formula & symmetry & system & theory & V/N [Å^3/atom] & experiment \\
\hline
TiB3N4 & Pm & - & PET-MAD-S 1.6 (machine-learned potential) & 7.8 & - \\
RhPt2Sn & P4/mmm & - & r2SCAN & 15.8 & - \\
barium titanate & R-3 & - & rigid-ion Morse (force field) & 14.9 & BaTiO3 (R3m): volume 12.85 Å³/atom (diffraction) \\
tetragonal zircon bismuth vanadate & I41/amd & +4.5% [001] uniaxial strain & r2SCAN & 14.6 & unstrained BiVO4 (I41/amd): volume 14.63 Å³/atom (diffraction) \\